DFT results

Formula; Symmetry; Theory; Remark; Result; expt.
NaCuSe; P63/mmc; r2SCAN; -; heat of formation -0.74 eV atom⁻¹; -
Ba3CoNb2O9; P-3m1; LDA; -; net magnetic moment μ 0.20 μB/atom; saturation moment per atom 0.14 μB (powder, in a saturating field, 0.64 K, high-field VSM)
BAl3P4; Amm2; HSE06; -; electron effective mass 0.49 m₀; -
Al7N5P2; I-4m2; PET-MAD-S 1.6 (machine-learned potential); without LO-TO splitting; highest Γ-point phonon frequency 747 1/cm; -